DFT (r2SCAN) predicts that Na₂InSbS₄ in C2, No. 5 has a volume of 22 A^3/atom.
PBEsol, at 300 K with vibrations gives calcite-type GaBO₃ a mean atomic volume at T = 300 K from the PBEsol functional with lattice vibrations of 8.70 A^3/atom. As measured, it has a volume of 8.53 Å³/atom (100 K, diffraction).
r2SCAN+rVV10 predicts that Ca₂Eu₂Bi₂O in I4/mmm, No. 139 has a G-modulus of 34 GPa and a modulus of elasticity in tension of 82 GPa.
r2SCAN+U predicts that KLiUF₈ in I4̄, No. 82 has a D_calc of 4.35 g/cm3 and an E_compound − E_competing phases of 24 meV atom⁻¹.